compound & space group & experimental value & method & result \\
\hline
Cd2Au4Ba & I4/mcm & - & r²SCAN & ΔHf -0.5 eV atom⁻¹ \\
Cd3IBr5 & Cm & - & HSE06+D3 & computed lowest direct bandgap 3.88 eV; volumetric mass density 5.43 g/cc; signed distance to the hull of all other phases (positive above) 6 meV atom⁻¹ \\
InCl & P4/nmm & - & r2SCAN+rVV10 & electron effective mass m* 0.39 m_0 \\
SnCdAcH & P3m1 & - & r2SCAN+rVV10 & volumetric mass density 8.24 g/cc; signed distance to the hull of all other phases (positive above) -1 meV atom⁻¹; cohesive energy of the solid 3.37 eV atom⁻¹ \\
GaInS3 & Cmc21 & - & a calculation of effective masses (r2SCAN on HSE06+D3's structure, without spin-orbit coupling) & average hole effective mass 0.90 m_0; DOS effective mass of electrons mde 0.25 m_0; lightest principal electron mass 0.24 m_0; heaviest principal electron mass 0.28 m_0; energy separation to the next conduction band at the CBM 0.48 eV; DOS effective mass md* for holes 3.62 m_0 \\
Sb2O3 & R32 & Sb2O3 (Fd-3m): volume = 17.34 Å³/atom (diffraction) & r²SCAN & mean atomic volume 22 Å³ per atom \\
SrNiO2 & Fd-3m & - & r2SCAN+U, averaged at 300 K & average hole effective mass 1.82 m_0 \\
Na3LiTi2O6 & P3112 & - & HSE06, of the electrons alone, at long wavelengths & refractive index n 1.926; refractive index anisotropy (Δn) 0.286 \\
PbAcSnF7 & R3m & - & r2SCAN+rVV10 & net magnetic moment μ 0.0 μB/atom \\
BiTlNa2 & Fm-3m & - & r²SCAN & net magnetic moment μ 0.0 μB/atom \\
Tl3TaO4 & P63/m & - & r2SCAN+rVV10 & mean atomic volume 23 Å³ per atom \\
Pb2BaRa & Amm2 & - & anisotropic Eliashberg theory in PBEsol & Tc (aniso. Eliashberg) 0.0 K \\